Calculated properties

NiInF6 in R-3 by DFT-r2SCAN (remark: the magnetic order is undecided) → largest atom-resolved magnetic moment 2.21 Bohr magnetons, magnetisation μ_0M 0.34 T, energy of the lowest non-ferromagnetic order relative to the ferromagnetic state -1 meV per magnetic atom
cubic ZrV2O7 in Pa-3 by r2SCAN+U with independent particles and r2SCAN+U's gap, at long wavelengths → Δn(ω→0) in the IPA 0.000, independent-particle refractive index in the long-wavelength limit 2.06
Na6GaGe2 in R-3m, (01-15) surface by r2SCAN+rVV10 → work function 2.67 eV
NbCuSi in P4/nmm by DFT-r2SCAN → ρ_calc 7.33 g/cm³, decomposition energy (negative if stable) -31 meV atom⁻¹, atomisation energy per atom 5.52 eV per atom, Fermi-level density of states 0.15 per eV per atom
LiEr6S8 in Fm-3m by r2SCAN+rVV10 → ρ_calc 6.69 g/cm³, decomposition energy (negative if stable) 15 meV atom⁻¹, Fermi-level density of states 0.15 per eV per atom
ordered Mg0.75Cd0.25Se in P-43m by G₀W₀@r2SCAN (with r2SCAN's spin-orbit coupling added) → calculated min. direct gap (G0W0, incl. SOC) 3.67 eV, calculated difference between the direct and fundamental band gaps (G0W0+SOC) 0.00 eV
In5SnSb3Te in P1, temperature: 300 by DFT-HSE06 (remark: k-mesh untested) → maximum directional lattice thermal conductivity κ_lat at room temperature (BTE with HSE06 force constants) 6.00 W/m-K, isotropic average of κ_l at room temperature in the absence of isotopic disorder (HSE06 Boltzmann transport calculation) 5.95 W/m-K, lattice contribution to the a-axis thermal conductivity at room temperature (HSE06 + BTE) 5.89 W/m-K, lattice contribution to the thermal conductivity along b at room temperature (Boltzmann transport, HSE06 hybrid functional) 5.96 W/m-K, κ_L,c (300 K, BTE, HSE06) 5.89 W/m-K
Ho3N2Se in P-3m1 by DFT-r2SCAN (remark: 4f moments left out) → net spin moment 0.00 Bohr magnetons per atom
Ba3ZnO4 in R-3c by HSE06, with r2SCAN's spin-orbit correction → calculated energy gap of the photodiode's absorbing layer 3.47 eV
KMgAs in P4/nmm, temperature: 300, mass of: K, mass: 133.0 by Boltzmann equation in r2SCAN, with K's mass set to 133 → average lattice thermal conductivity at room temperature (BTE, r2SCAN) with the atomic mass of one element changed 2.71 W/m-K, maximum directional κ_L at room temperature from the r2SCAN phonon Boltzmann transport equation with one element's mass modified 3.44 W/m-K, κ_lat along the lowest-conductivity axis (T = 300 K, BTE, r²SCAN, mass of one atomic species changed) 1.25 W/m-K, κ_lat anisotropy ratio (max/min) at room temperature from the r2SCAN phonon BTE with mass substitution on a single element 2.76, mean phonon thermal conductivity of the isotopically pure crystal at room temperature from the Boltzmann transport equation in r2SCAN, with the mass of one element altered 2.77 W/m-K, average frequency-normalised phonon broadening at room temperature from Boltzmann transport in r2SCAN with a modified mass for one element 2.03 %
W2CoB2 in Immm by Eliashberg theory (on r2SCAN's linear response, with PBEsol's spin-orbit correction) → λ⟨ω²⟩ (r2SCAN, with any SOC correction) 544 meV², ω_ln 29.2 meV
Na2Bi4O7 in P-1 by Meep, on r2SCAN+rVV10 with the gap of HSE06 → flat-lens zone efficiency at λ = 633 nm 39.1 %
Cu2ZnSiTeS3 in P1 by r2SCAN+rVV10 → ΔH_f -0.52 eV per atom
corundum-type Ga2O3 by PBE0 (remark: without LO-TO splitting) → top zone-centre optical mode 709 cm-1; vs measured: Ga2O3 (corundum, R-3c): highest zone-centre phonon 686.7 cm⁻¹ (film, Raman scattering)
CsCeCuS3 in Cmcm, temperature: 300, mass of: S, mass: 79.0 by Boltzmann equation in r2SCAN+rVV10, with S's mass set to 79 → coherence fraction κ_C/(κ_P + κ_C) at room temperature from r2SCAN BTE calculations with one element's mass modified 4.84 %, Γ_4ph/Γ_total of heat-carrying phonons at room temperature (r2SCAN, BTE, mass of one element changed) 13.1 %, κ-weighted median phonon MFP at room temperature with mass substitution on one element (Boltzmann transport, r2SCAN meta-GGA) 14.6 nm, a-axis lattice thermal conductivity κ_lat at room temperature with mass substitution on one element (r2SCAN, phonon BTE) 2.84 W/m-K, b-direction κ_ph at room temperature from the Peierls–Boltzmann equation at the r²SCAN level, with one element assigned a different atomic mass 0.85 W/m-K, c-axis lattice thermal conductivity at room temperature from the Boltzmann transport equation in r2SCAN with the atomic mass of one element altered 1.99 W/m-K
ReBe2 in P63/mmc by DFT-r2SCAN → shear elastic modulus 192 GPa, modulus of elasticity in tension 460 GPa
Mg3Ti2O7 in Cmc2_1 by DFT-HSE06 → ΔH_f -2.98 eV per atom
NiRh2Ga3 in P4/mmm by phonons alone in r2SCAN, at 300 K → r2SCAN electron mean free path at room temperature 9.1 nm
TiAl3-type VPt3 by DFT-r2SCAN → ΔH_f -0.52 eV per atom; vs measured: formation enthalpy -110 kJ/mol (direct synthesis calorimetry at 1473 K)
CsCl-type TiTc, (211) facet by DFT-r2SCAN → work function 3.97 eV
Mg3TeO6 in R-3 by DFT-r2SCAN → ρ_calc 4.50 g/cm³, decomposition energy (negative if stable) -50 meV atom⁻¹, atomisation energy per atom 4.79 eV per atom; vs measured: density 4.47 g/cm³ (rhombohedral Mg3TeO6 type, X-ray density)
SbTe3 in P4/mmm, (102) surface by r2SCAN+rVV10 → surface energy σ 0.35 J m-2
Cu2Ga2TeSe3 in C2 by r2SCAN's bands fitted to HSE06's (with spin-orbit coupling) → energy gap E_g of the band structure used, at the HSE06+SOC level 1.22 eV
Sr3Hf2O7 in Ccce, (010) facet by DFT-r2SCAN → ionisation energy 4.36 eV
TaVB4 in P6/mmm by DFT-r2SCAN → shear elastic modulus 226 GPa, modulus of elasticity in tension 533 GPa
CsKSe3 in Cmc2_1 by a fit to the RPA's screening (on r2SCAN's bands) → screening parameter μ 1.14 Å⁻¹
Fe3GaSi2 in P-3m1, j: 1.5, double counting: fixed, bands: r2scan, kelvin: 600, wavelength: 5000 by r2SCAN+DMFT at 600 K with J = 1.5 eV and a fixed double counting → paramagnetic gap from the DMFT optics calculation 0.0 eV, DMFT reflectance at 5000 nm 94 %, α(5000 nm) from DMFT 37.2 per μm, DMFT optical spectral weight below 0.5 eV relative to band theory 75 %, fraction of incident solar energy absorbed by the flat metal surface in DMFT 48.4 %, visible light transmittance of a 10 nm metal film (DMFT) 32 %
Y3InTe2 in Immm, (103) surface by r2SCAN+rVV10 → work function 3.55 eV
BaTaSe3 in P63/mmc, (11-20) surface by DFT-r2SCAN → work function 3.91 eV
kagome Fe3Sn2 by DFT-r2SCAN → avg. imaginary dielectric constant from band-to-band transitions (800–2500 nm) 44.6, volume-normalized absorption cross-section of a small spherical particle in water, averaged over λ = 700–1350 nm 4.8 μm² per μm³, volume-normalized absorption cross-section of a small spherical particle in water, averaged over λ = 400–700 nm 18.6 μm² per μm³
Mg11V6O26 in P-1, gap: HSE06, wavelength: 223, period: 100, width: 30, height: 150 by Meep, on r2SCAN+U with the gap of HSE06 → ER of the wire-grid polarizer (WGP) at 223 nm 15.9 dB, WGP transmittance at 223 nm 50 %
Li4Ca3P4 in Immm by Boltzmann equation in r2SCAN → wave-like tunneling fraction of the lattice thermal conductivity at room temperature from the Boltzmann transport equation with r2SCAN 4.43 %, κ_ph anisotropy ratio (max/min, 300 K, r2SCAN-BTE) 1.80, κ_lat along the lowest-conductivity axis (T = 300 K, BTE, r²SCAN) 3.37 W/m-K, r2SCAN Boltzmann-equation mean phonon linewidth relative to frequency at room temperature 1.37 %, isotropic average of the lattice thermal conductivity at room temperature at the r2SCAN level 4.49 W/m-K